Computed values

With r²SCAN, we obtain for a (110)-oriented surface of titanium tantalum niobium carbide TiTaNb2C4 (space group P4mm) (d_slab = 11.1 Å) a γ_surf of 1.65 J/m^2. Calculations on a neutral missing S atom (site 3 of 3) in a sheet of SnPt2S3Se3 (periodic cell with 27 atoms) with r²SCAN (remark: doubtful) yield a VBM depth below vacuum of 4.88 eV. With RPBE, we obtain for a (100)-oriented surface of magnesium telluride MgTe3 (space group P-421m) (d_slab = 11.7 Å) (remark: doubtful: the cells may differ in a second way, such as a distortion that only some of them made, so their differences needn't come from the stated change) a VBM depth below vacuum of 5.01 eV. With r2SCAN+D3(BJ), we obtain for Ca on the La site in strontium lanthanum ruthenium oxide Sr2LaRuO6 (space group R-3) (1-in-4 replacement) (remark: not the ground state; doubtful) a net spin magnetisation per cell of 11 Bohr magnetons. With HSE06@PBE, we obtain for a (110)-oriented surface of rutile germanium dioxide (d_slab = 6.3 Å) an electron affinity of 6.10 eV. With r2SCAN+rVV10, we obtain for a (010)-oriented surface of monoclinic dicopper tin trisulfide (d_slab = 17.2 Å) a VBM depth below vacuum of 5.10 eV. Measurements on Cu2SnS3 (Cc) find an ionisation energy of 5.18 eV (powder, photoemission yield spectroscopy). Calculations on a (110)-oriented surface of Y2PtZn intermetallic (space group P4/mmm) (d_slab = 12.6 Å) with LDA (remark: doubtful: it includes the strain energy of another functional's geometry) yield a γ_surf of 1.25 J/m^2. With LDA, we obtain for Ga2SeS (space group P3m1) a calculated widest band gap in the vicinity of the Fermi level of 0.708 eV and a calculated HOMO-LUMO energy gap ΔE_HL of 0.708 eV. Calculations on a (11-20)-oriented surface of palladium gallium aluminum germanide PdGa2Al2Ge (space group R3m) (d_slab = 6.4 Å) with GGA-PBE yield an electronic density of states near the Fermi level (within about 0.2 eV) of 0.383 states/eV per atom. With GGA-PBE, we obtain for a (110)-oriented surface of Ti2N2O (space group Cmc21) (d_slab = 5.1 Å) (remark: doubtful: it includes the strain energy of another functional's geometry) a γ_surf of 1.13 J/m^2. With spline MEAM (force field), we obtain for a (111)-oriented surface of molybdenum (Mo) (d_slab = 9.9 Å) a γ_surf of 3.22 J/m^2. As measured, Mo (bcc, Im-3m) has a mean surface energy of 2.2 J/m². Calculations on the (010) surface of YIn2N3 (space group Immm) (7.2 Å film) with PBE+rVV10L yield a VBM depth below vacuum of 4.11 eV. Calculations on a sheet of Ge2SSe (space group P21/m) (2 layers thick) with HSE06@PBE yield a calculated E_g^dir of 1.597 eV. Experimentally, bulk Ge2SSe (alloy, Pnma) has a smallest direct gap of 1.38 eV (polarised absorption and photoreflectance). With rVV10, we obtain for the indium gallium selenide InGaSe2 (space group Cm) an atomic volume of 26.6 Å³ per atom. With r2SCAN+rVV10, we obtain for HfCoNiSi2 (space group P4/nmm) a calculated band gap of 0.00 eV. With PBE+D3(BJ), we obtain for Ta4MoS10 (space group Cm) an avg. interlayer spacing of 5.942 Å. With LDA, we obtain for Si on the Ga site (next to 4 Bi) in Ga5P2Bi3 (space group Imm2) (20% Si substitution) an electronic density of states near the Fermi level (within about 0.4 eV) of 0.272 states/eV per atom. With GGA-PBEsol, we obtain for a neutral missing Si atom (site 3 of 6) in Si2CGe (space group P3m1) (periodic cell with 36 atoms) an electronic density of states near the Fermi level (within about 0.4 eV) of 0.206 states/eV per atom. With GGA-PBEsol, we obtain for a neutral Cd vacancy in CdZnS2 (space group R3m) (28-atom cell, from the pure elements) an E_form of 3.62 eV. With GGA-PBE, we obtain for w-boron nitride (biaxially strained by +2.4% in the (0001) plane) a calculated widest band gap in the vicinity of the Fermi level of 5.363 eV and a calculated HOMO-LUMO energy gap ΔE_HL of 5.363 eV. Measurements on unstrained BN (phase not stated) find a band gap of 6.0 eV. With GGA-PBE, we obtain for a neutral missing P atom in Al2NP (space group R3m) (+0.75% biaxial epitaxial strain on (0001) (ordered-phase indexing), 28-atom simulation cell, elemental phases as reference) an E_form of 1.59 eV. With r²SCAN, we obtain for a (100)-oriented surface of chalcostibite copper antimony disulfide (space group Pnma) (d_slab = 15.0 Å) an electron affinity of 4.81 eV. As measured, CuSbS2 (Pnma) has an electron affinity of 3.43 eV (XPS). Calculations on the (001) surface of CdO (space group Fm-3m) (9.4 Å film) with GGA-PBEsol yield a γ_surf of 0.68 J/m^2. Measurements on CdO (Fm-3m) find a mean surface energy of 0.5 J/m² (rough surface enthalpy from heat of dissolution of powder, heat of solution calorimetry). Calculations on vanadium on the Ti site in barium hafnium titanium oxide Ba3HfTi2O9 (space group Pmm2) (1-in-4 replacement) with GGA-PBE yield a cell parameter a of 4.095 Å, a lattice parameter b of 12.14 Å, a c of 4.193 Å, a mean distance between the dopant and its 5 nearest neighbours of 1.965 Å and a volume change per atom of -0.314 %. Calculations on a sheet of magnesium tin bromide Mg2SnBr6 (space group C2/m) (1 layer thick) with PBE+D3(BJ) yield a calculated E_g^dir of 3.266 eV. With r²SCAN, we obtain for Zr on the Nb site (site 2 of 4) in tantalum niobium antimonide TaNb3Sb4 (space group Cm) (1-in-12 replacement) a calculated HOMO-LUMO energy gap ΔE_HL of 0.000 eV. Calculations on CaMg (space group R-3m) with GGA-PBE yield an enthalpy of formation of 0.06 eV per atom. Calculations on a neutral missing W atom in tungsten molybdenum nitride WMo3N4 (space group P-3m1) (periodic cell with 32 atoms) with GGA-PBE yield an electronic density of states near the Fermi level (within about 0.4 eV) of 0.396 states/eV per atom. With GGA-PBE, we obtain for a (100)-oriented surface of β-gallium oxide (space group C2/m) (d_slab = 12.1 Å) a VBM depth below vacuum of 7.03 eV. Calculations on the aluminum tantalum niobium oxide Al2TaNbO8 (space group Cmmm) with MACE-MPA-0 (machine-learned potential) yield an atomic volume of 10.7 Å³ per atom. Calculations on tungsten phosphide (WP) (space group P-6m2) with AM05 yield an electronic density of states near the Fermi level (within about 0.2 eV) of 0.380 states/eV per atom and an average band velocity magnitude at E_F of 6.861 10⁵ m/s. Calculations on the (11-20) surface of MgZn2S2Se (space group P3m1) (7.9 Å film) with HSE06@PBE yield a VBM depth below vacuum of 6.85 eV.